DFT results

| crystal | symmetry | case | method | remark | result | experimental value |
|---|---|---|---|---|---|---|
| BiSBr (bismuth thiobromide) | - | nanosheet, biaxial strain ε<sub>∥</sub> = +0.75% | PBE | - | mean electron effective mass 0.14 electron masses | - |
| orthorhombic ordered AlSe<sub>0.5</sub>S<sub>0.5</sub> | Pmn2<sub>1</sub> | - | SevenNet-0 (machine-learned potential) | doubtful: it relaxed to a cell whose proportions differ from the given one's by over 8%; without LO-TO splitting | highest zone-center phonon frequency 411 cm⁻¹ | - |
| trigonal Zr<sub>2</sub>HfS<sub>6</sub> | P-3m1 | - | MACE-MPA-0 (machine-learned potential) | without LO-TO splitting | highest zone-center phonon frequency 328 cm⁻¹ | - |
| orthorhombic AgCuIn<sub>2</sub>Na<sub>12</sub>O<sub>8</sub> | Amm2 | - | r2SCAN | - | volume 17.7 Å³ per atom | - |
| rhombohedral GaIn<sub>2</sub>ScO<sub>6</sub> | R3 | - | r2SCAN | - | theoretical band gap 3.08 eV | - |
| w-indium mononitride | - | - | LDA | - | lowest optical phonon at the zone centre (negative if imaginary) 84.74 cm⁻¹ | - |
| trigonal Mo<sub>5</sub>CrN<sub>6</sub> | P-3m1 | - | PBE | - | formation energy -0.42 eV per atom | - |
| tetragonal Co<sub>8</sub>Mo<sub>3</sub>Ti | P-4m2 | - | PBE | doubtful: it includes the strain energy of another functional's geometry | formation energy -0.03 eV per atom | - |
| hexagonal ordered Zr<sub>0.5</sub>Ti<sub>0.5</sub>N | P-6m2 | (0001) in-plane biaxial strain of +1.5% | r2SCAN | doubtful | mean Fermi velocity 4.077 10⁵ m/s | - |
| TiZrO4 | R-3m | - | PBEsol | - | formation energy -3.19 eV per atom | TiZrO4 (orthorhombic alpha-PbO2 type, disordered, Pbcn): formation enthalpy -2015 kJ/mol (powder, 298 K, oxide-melt solution calorimetry with tabulated oxide enthalpies) |
| BaSrTi2O6 | P4/mmm | -3% biaxial strain in the (110) plane, other dimensions held | PBE | - | mean electron effective mass 0.55 electron masses | - |
| tetragonal SnSrBr<sub>4</sub> | P4/nmm | - | rVV10 | - | volume 31.8 Å³ per atom | - |